| Crystal | Space group | Method | Result | measured |
|---|---|---|---|---|
| KLiTe | P63/mmc | HSE06 under pressure (with r²SCAN's cells and pressures) | HSE06 bandgap deformation potential dE_g/dlnV -3.95 eV; volume deformation potential a_V of the smallest direct HSE06 gap -3.95 eV | - |
| half-Heusler ZrNiBi | - | r2SCAN meta-GGA | density ρ 9.81 g/cm3; cohesion energy 4.58 eV atom⁻¹; density of states at the Fermi level 0.65 per eV per atom | - |
| Cs2CuF6 | #139 | DFT (PBE) | formation energy from the elements -1.99 eV atom⁻¹ | - |
| UO3 | Pm-3m | r²SCAN+U | magnetic moment per atom 0.00 Bohr magnetons per atom | - |
| Sr2OI3 | C2/m | r²SCAN+rVV10 | calculated E_g 1.50 eV | - |
| CrVO5 | #62 | r²SCAN+rVV10 | calculated direct band gap 1.52 eV | - |
| CaHg3 | #194 | r2SCAN meta-GGA | formation energy from the elements -0.43 eV atom⁻¹ | formation enthalpy -180 kJ/mol (298 K, Knudsen effusion mass spectrometry) |
| Cs2AgPS4 | #2 | HSE06 hybrid DFT | calculated direct band gap 3.55 eV | - |
| Pb2MnO4 | #135 | r2SCAN meta-GGA | volume 15.4 Å^3/atom | Pb2MnO4 (P-421c): volume 14.98 Å³/atom (diffraction) |
| NiPuO2(OH)4·2H2O | I4 | r²SCAN+rVV10 | magnetic moment per atom 0.22 Bohr magnetons per atom | - |
| B2 RuAl | - | r2SCAN meta-GGA | density ρ 8.02 g/cm3; signed distance to the hull of all other phases (positive above) -74 meV atom⁻¹; cohesion energy 5.66 eV atom⁻¹; density of states at the Fermi level 0.77 per eV per atom | density 7.95 g/cm³ (B2) |
| YbCoGa5 | #123 | r2SCAN meta-GGA | volume 16.5 Å^3/atom | volume 16.87 Å³/atom (298 K, diffraction) |
| Sr3SmZr4F25 | #8 | PBE0 | formation energy from the elements -4.05 eV atom⁻¹ | - |
| ordered CsI0.8Cl0.2 | #166 | DFT (PBE) | density ρ 3.52 g/cm3; signed distance to the hull of all other phases (positive above) 8 meV atom⁻¹; cohesion energy 2.68 eV atom⁻¹ | - |
| CuFeSiO4 | #82 | r²SCAN+rVV10 | density ρ 4.09 g/cm3; signed distance to the hull of all other phases (positive above) 143 meV atom⁻¹; cohesion energy 5.51 eV atom⁻¹ | - |
| Pd4Pt3Cu4 | #12 | r2SCAN meta-GGA | formation energy from the elements -0.12 eV atom⁻¹ | - |